DFT results

At the PBE+D3 level, Cd2SSe in P3m1, trigonal shows a minimum optical phonon frequency ω_min at the Γ point (imaginary modes negative) of 35.14 cm-1.

According to DFT-PBE, SrCaMn2Bi4 in P4mm (-2.4% uniaxial strain along [100]) (remark: not the ground state) has a net magnetic moment μ of 0.99 μB/atom.

At the SevenNet-0 (machine-learned potential) level, AgCuS3Th in Cmcm, orthorhombic (remark: without LO-TO splitting) shows an ω_max(Γ) of 299 cm-1.

According to PBE+D3(BJ), zirconium trichloride in P6_3/mcm, hexagonal (biaxially strained by -1.2% in the (10-10) plane) has a length of lattice vector c of 5.926 Å, a ρ of 3.241 g/cm³, an avg. NN distance r_NN of 2.535 Å, a minimum first-shell distance around Zr of 2.533 Å, a d_max from Zr to its first coordination shell of 2.536 Å and an out-of-plane strain normal to (10-10) of 0.618 %. Experiment gives unstrained ZrCl3 (P63/mcm) a = 6.383, c = 6.139 Å. Experiment gives unstrained ZrCl3 (hexagonal) a density of 3 g/cm³.

According to SevenNet-0 (machine-learned potential), AlAsNi2 in Pmc2_1, orthorhombic (biaxially strained by +2% in the (100) plane) has a strain energy per atom of 2.585 meV per atom and a mean in-plane stress (negative in compression) of 1.469 GPa.

According to PBE+D3(BJ), CdCl2-type nickel chloride (-4.5% biaxial strain parallel to (0001), zero out-of-plane strain) has a net magnetic moment μ of 0.67 μB/atom.

According to DFT-HSE06, a sheet of ZrSnSe4 (on the lattice of ZrSnS4) (remark: doubtful: this k-mesh is coarse for a metal) has a work function Φ of 6.00 eV.

At the PET-OMat-S (machine-learned potential) level, sodium iron arsenide in P4/nmm, tetragonal shows an atomic volume of 18.1 Å³/atom.

At the PET-OMAD-S (machine-learned potential) level, Cd3Zr in I4/mmm, tetragonal shows a c44 of 47.33 GPa, a Voigt-Reuss-Hill Poisson ratio ν_VRH of 0.338, a polycrystalline P-wave velocity of 3.742 km/s, a polycrystalline shear wave velocity of 1.853 km/s and a θ_D from elastic constants of 226.4 K.

At the DFT-PBE level, Au2S4SnTl2 in Ibam, orthorhombic shows a hole effective mass (harmonic mean over directions) of 1.484 m_0.

At the HSE03 level, SrCaSn2O6 in Fm-3m shows a calculated lowest direct band-gap energy E_dir of 2.951 eV.

At the DFT (LDA) level, ZrGeO4 in I-4m2 (+4.5% biaxial strain in the (110) plane) shows an atomic volume of 12.6 Å³/atom. As measured, unstrained ZrGeO4 (I41/a) has a volume of 10.41 Å³/atom (diffraction).

At the optB88-vdW level, YS in Fm-3m (on the lattice of ScS) shows a c44 of 24.64 GPa and a Voigt-Reuss-Hill Poisson ratio ν_VRH of 0.336. When unstrained YS (NaCl type, Fm-3m) is measured, the Poisson's ratio is 0.284 (polycrystal).

At the DFT-PBE level, monoclinic hafnium molybdate in C2/c, monoclinic (+2% biaxial strain parallel to (001), zero out-of-plane strain) shows a calculated band-gap energy of 2.82 eV.

At the rev-vdW-DF2 level, boron nitride in P6_3/mmc, hexagonal (starting model isostructural with NiAs) shows an atomic volume of 5.4 Å³/atom. Experimentally, BN (F-43m) has a volume of 5.91 Å³/atom (diffraction).

According to LAK, AgAu2Cu3Sn2 in Amm2, orthorhombic has a calculated band-gap energy of 0.00 eV.